Calculated properties

PET-OMAD-S (machine-learned potential) predicts that Zr7Mo (P4/mmm) has an energy of formation of 0.1 eV/atom.

TM predicts that ZnAsP (R3m) (on the lattice of HgAsP) (remark: doubtful: the gap is so narrow that the bands may be crossed or inverted) has a calculated smallest direct gap of 0.840 eV.

MACE-MPA-0 (machine-learned potential) gives cubic CsPbCl3 (Pm-3m) a shear modulus (Hill average) of 9.86 GPa, a Young's modulus (Hill average) of 25.65 GPa, an elastic constant C11 of 45.59 GPa, an elastic constant C12 of 9.35 GPa, an elastic constant C44 of 6.40 GPa and a Poisson's ratio (Hill average) of 0.300. Experimentally, CsPbCl3 (Pm-3m) has a shear modulus of 5.67 GPa (cubic perovskite, single crystal, 323 K, isotropic Hill average from single-crystal elastic constants, ultrasonic pulse), a C44 of 5.04 GPa (by ultrasound) and a Poisson's ratio of 0.373 (cubic perovskite, single crystal, 323 K, isotropic Hill average from single-crystal elastic constants, ultrasonic pulse).

HSE06+D3 gives C18H10Br2N2 (P21/c) a calculated smallest direct gap of 3.024 eV and a hole mass (harmonic mean over directions) of 2.751 m_e.